Computed values

Within PBEsol, MnFe3Co2 in Pm is found to have a calculated band gap E_g of 0.00 eV.

Within HSE06, Al4NAs3 in Pmm2 (remark: doubtful: it includes the strain energy of another functional's geometry) is found to have an E_form of -0.64 eV/atom.

Within DD-r2SCANH, tetragonal carbon dioxide in P4_2/mnm, tetragonal is found to have a calculated direct band gap of 12.40 eV.

ScBiO4 in Cmmm (-0.5% biaxial strain in the (010) plane) was studied in MACE-MPA-0 (machine-learned potential), where its cell volume per atom equals 13.4 Å^3/atom.

tetragonal HfCo2Sn in P4_2/mmc, tetragonal was studied in PET-OMat-S (machine-learned potential), where its arithmetic mean of the Voigt and Reuss shear moduli equals 61.57 GPa, its isotropic Young's modulus in the Voigt–Reuss–Hill (VRH) scheme equals 160.1 GPa, its largest normal-mode wavenumber at the simulation cell's Brillouin-zone center equals 204.5 cm-1, its energy relative to the ordered Fm-3m structure equals 145.7 meV per atom, its VRH Poisson's ratio equals 0.300 and its aggregate compressional wave velocity V_P equals 4.419 km s⁻¹.

Within HSE06, monoclinic Ta2Se3 in P2_1/m, monoclinic is found to have an electronic density of states near the Fermi level (within about 0.2 eV) of 0.296 states/eV per atom.

monoclinic calcium tellurite in P2_1/c, monoclinic was studied in PBEsol, where its cell volume per atom equals 15.0 Å^3/atom. When CaTeO3 (P-1) is measured, the volume is 16.41 Å³/atom (200 K, diffraction).

orthorhombic La3LuCu4Sn2 in Amm2, orthorhombic was studied in PET-OMat-S (machine-learned potential), where its arithmetic mean of the Voigt and Reuss shear moduli equals 21.99 GPa, its isotropic Young's modulus in the Voigt–Reuss–Hill (VRH) scheme equals 58.91 GPa, its VRH Poisson's ratio equals 0.340, its aggregate compressional wave velocity V_P equals 3.418 km s⁻¹, its polycrystalline shear wave velocity equals 1.685 km s⁻¹ and its θ_D from the mean sound velocity equals 197.4 K.

Within evGW@r2SCAN, tetragonal Hf3ZrO8 in P-42m, tetragonal is found to have a calculated direct band gap of 6.838 eV.

Within PET-OMat-S (machine-learned potential), tetragonal Nb3Cr2 in P4/mmm, tetragonal is found to have a cell volume per atom of 15.6 Å^3/atom.

rhombohedral CsScS2 in R-3m, rhombohedral was studied in HSE06, where its conduction-band effective mass equals 0.49 m0.

V2NiAl2B2 in Cmmm (-3% biaxial strain in the (001) plane) was studied in r2SCAN, where its maximum first-shell V–neighbour separation r_max equals 2.241 Å and its lattice strain perpendicular to the (001) planes equals 2.400 %.

trigonal W2Pb2S5Se3 in P3m1, trigonal was studied in r2SCAN+rVV10, where its calculated band gap E_g equals 0.00 eV.

Pd6CoAl2 in Fmmm was studied in HSE12 (remark: not the ground state), where its magnetic moment equals 0.31 μ_B/atom.

trigonal ZnHgSSe in P3m1, trigonal (-4.5% biaxial strain in the (10-10) plane) was studied in evGW0@r2SCAN, where its calculated direct band gap equals 1.149 eV.

Within AM05, triclinic HfZr3O8 in P1, triclinic (+1.5% biaxial strain in the (001) plane) is found to have a calculated band gap E_g of 3.73 eV.

Within PBEsol, rhombohedral Cd7S5SeTe in R3m, rhombohedral is found to have an electronic density of states near the Fermi level (within about 0.4 eV) of 0.136 states/eV per atom.

Within AFQMC, orthorhombic CFN in Pmmn, orthorhombic is found to have an atomisation energy per atom of 4.473 eV/atom.

Within r2SCAN+D3(BJ), Mo2Re2SSe7 in Cm (-0.8% uniaxial strain along [001]) is found to have an a-axis length of 26.59 Å, a unit cell dimension b of 3.226 Å, a unit-cell parameter c of 5.731 Å, a crystallographic density D_x of 7.951 g/cc, an average nearest-neighbor distance of 2.479 Å and a d_min(S–first shell) of 2.345 Å.

monoclinic In4Se3S2 in C2/m, monoclinic was studied in LAK (remark: doubtful: it includes the strain energy of another functional's geometry), where its E_form equals -0.63 eV/atom.

Within r2SCAN, hexagonal strontium digallide in P6/mmm, hexagonal is found to have an electronic density of states near the Fermi level (within about 0.2 eV) of 0.383 states/eV per atom and an avg. Fermi velocity v_F of 6.098 10⁵ m/s.

Within PBEsol, tetragonal Fe2Co3Cu3 in P-4m2, tetragonal (+2% uniaxial strain along [110], other dimensions held) is found to have an average nearest-neighbor distance of 2.478 Å, a d_min(Fe–first shell) of 2.462 Å and a maximum first-shell Fe–neighbour separation r_max of 2.565 Å.

Within r2SCAN, orthorhombic Sc4PAsBi2 in Imma, orthorhombic (C2/m order with 46% unlike pairs) is found to have a crystallographic density D_x of 6.305 g/cc, an average nearest-neighbor distance of 2.786 Å, an a-axis length of 8.046 Å, a unit cell dimension b of 8.080 Å and a unit-cell parameter c of 11.40 Å.

Within PBEsol+SOC, trigonal ReW3Se7Te in P3m1, trigonal is found to have an electronic density of states near the Fermi level (within about 0.4 eV) of 0.205 states/eV per atom.

Within SCAN, Ba2SrZr2SnO9 in P-3m1 (remark: doubtful: it includes the strain energy of another functional's geometry) is found to have an E_form of -3.30 eV/atom.

Within PBEsol, BaSrCl4 in P4/mmm is found to have an arithmetic mean of the Voigt and Reuss shear moduli of 13.65 GPa, an isotropic Young's modulus in the Voigt–Reuss–Hill (VRH) scheme of 36.35 GPa, a C11 of 53.12 GPa, a C12 of 31.45 GPa and a C13 of 22.33 GPa.

orthorhombic Fe2Pd3Pt2Ni in Amm2, orthorhombic (-4.5% uniaxial strain along [010]) was studied in PBEsol, where its maximum first-shell Fe–neighbour separation r_max equals 2.685 Å and its mean strain normal to the load axis equals 1.433 %.

Within PBEsol, rhombohedral Ca2Ni6SnC in R-3m, rhombohedral (+1.2% biaxial strain in the (0001) plane) is found to have a total energy per atom referenced to zero strain of 2.247 meV per atom and an average of the two in-plane principal stresses (tension taken as positive) of 1.909 GPa.

Within r2SCAN, tetragonal Ta7Mo in I4/mmm, tetragonal (+1.5% biaxial strain in the (001) plane) is found to have an electronic density of states near the Fermi level (within about 0.2 eV) of 1.144 states/eV per atom and an average of the two in-plane principal stresses (tension taken as positive) of 3.406 GPa.

Within PBEsol, monoclinic GdYO4 in Cm, monoclinic is found to have a hole effective mass (harmonic mean over directions) of 1.347 m0 and a maximum site-projected spin moment of 6.774 μB.

Within r2SCAN, orthorhombic TiNbW2Al12 in Pmmm, orthorhombic is found to have a calculated band gap E_g of 0.00 eV.

tetragonal NbTa2Fe3 in P4/mmm, tetragonal was studied in r2SCAN, where its magnetic moment equals 0.51 μ_B/atom.